According to N12, a two-dimensional structure of ordered W₀.₆Mo₀.₄S₂ (space group Cm) (1L) has a theoretical minimum vertical band gap of 1.703 eV. At the HSE level, a film with its surfaces parallel to the (100) planes of Mg₂TaN₃ (~10 Å slab cut parallel to {11-20} of the hexagonal parent structure, with Cd occupying the outermost Mg sites) shows a theoretical minimum vertical band gap of 3.121 eV. Measurements on La2O3 (C-form, Ia-3) find an optical gap of 5.6 eV (film, onset of strong absorption, UV absorption edge). At the HSE level, A-type La₂O₃(101̄1) surface (8.9 Å thick layer) shows a theoretical minimum vertical band gap of 2.147 eV. At the GGA-PBEsol level, the (100) surface of Cs3ReO4 (space group I-42m) (10.1 Å film) shows a theoretical minimum vertical band gap of 0.769 eV. At the r2SCAN+D4 level, α-ThCl₄(100) surface (9.7 Å thick layer) shows a theoretical minimum vertical band gap of 4.357 eV. According to HISS, a two-dimensional structure of BaV₂F₁₂ (space group P1) (1L) has a theoretical minimum vertical band gap of 5.830 eV. According to HSE06@PBE, the (010) surface of Al2GaP2As (space group Imm2) (3.9 Å film) has a theoretical minimum vertical band gap of 2.876 eV. According to HSE06+D3, ZrSnS₃Se (space group Pmn2₁) has a theoretical minimum vertical band gap of 1.581 eV. According to HISS, a two-dimensional structure of SnGeSe₃ (space group P2₁/c) (2-layer) has a theoretical minimum vertical band gap of 1.915 eV and a harmonic average of the effective mass of holes over crystal directions of 0.479 m0. At the LDA level, SrMg5P4 (space group P-3m1) shows a theoretical minimum vertical band gap of 1.729 eV. Experiment gives bulk Sr2CdTeO6 (P21/c) a band gap of 3.8 eV (powder, diffuse reflectance). At the GGA-PBEsol level, Sr₂CdTeO₆(010) surface (space group C2/m) (8.6 Å thick layer) shows a theoretical minimum vertical band gap of 1.359 eV. At the HISS level, ordered In₀.₅Ga₀.₅F₃(112̄0) surface (space group R3̄) (10.3 Å thick layer) shows a theoretical minimum vertical band gap of 6.837 eV. At the r2SCAN+SOC level, ordered Sn₀.₂₅Si₀.₂₅Ge₀.₅(101̄0) surface (space group P3̄m1) (14.3 Å thick hydrogen-passivated film) shows a theoretical minimum vertical band gap of 0.379 eV. At the optB88-vdW level, a film with its surfaces parallel to the (001) planes of NaSbS₂ (about 11 Å thick, with lithium in place of the outermost sodium) shows a theoretical minimum vertical band gap of 0.464 eV. At the HSE level, In₂GaAl₂As₅(010) surface (space group Imm2) (4.1 Å thick layer) shows a theoretical minimum vertical band gap of 2.155 eV. In experiments on bulk LaLuO3 (perovskite, Pnma), the optical gap is 5.6 eV. According to HSE06@PBE, the (11-20) surface of LaLuO3 (space group P3m1) (7.5 Å film) has a theoretical minimum vertical band gap of 4.650 eV. According to GGA-PBEsol, KLi₂AsBr₆(101̄0) surface (space group R3̄) (7.7 Å thick layer) has a theoretical minimum vertical band gap of 1.328 eV. According to HSEsol, RbLaSe₂(112̄0) surface (space group R3̄m) (17.6 Å thick layer) has a theoretical minimum vertical band gap of 2.703 eV. At the HSEsol level, ordered InP₀.₅Sb₀.₅ (space group C2) shows a theoretical minimum vertical band gap of 0.474 eV. According to r²SCAN, MgCdZn₂O₄(100) surface (space group I4̄m2) (6.6 Å thick layer) has a theoretical minimum vertical band gap of 1.936 eV. At the HSE level, In₂Al₃P₄Sb(112̄0) surface (space group R3m) (6.1 Å thick layer) shows a theoretical minimum vertical band gap of 0.840 eV. According to HISS, Ba₂MgP₂(100) surface (space group Cmc2₁) (6.6 Å thick layer) has a theoretical minimum vertical band gap of 0.914 eV. At the HSE level, RbLi₂F₃ (space group I4/mmm) shows a theoretical minimum vertical band gap of 9.503 eV. At the HSE level, FrLuS₂(112̄0) surface (space group P6₃/mmc) (6.0 Å thick layer) shows a theoretical minimum vertical band gap of 2.626 eV. According to HSE, Ba₂Se₃(110) surface (space group I4₁md) (10.7 Å thick layer) has a theoretical minimum vertical band gap of 2.057 eV. According to r²SCAN, the (100) surface of MgGaAs (space group C2) (14.8 Å film) has a theoretical minimum vertical band gap of 0.340 eV. According to HSE, Pb₃CdS₂Se₂ (space group R3̄m) has a theoretical minimum vertical band gap of 1.081 eV. At the HSE level, the (010) surface of Pb5SnS6 (space group C2/m) (18.7 Å film) shows a theoretical minimum vertical band gap of 0.395 eV. According to GGA-PBEsol, ordered SnS₀.₂Te₀.₈(112̄0) surface (space group R3̄m) (8.8 Å thick layer) has a theoretical minimum vertical band gap of 0.632 eV. At the r²SCAN level, Li3Tl2Br5 (space group C2/m) shows a theoretical minimum vertical band gap of 3.893 eV. According to SCAN+rVV10, rock-salt RaO has a theoretical minimum vertical band gap of 2.149 eV. At the HSE level, Pb₆Se₅Te (space group C2/m) shows a theoretical minimum vertical band gap of 0.881 eV.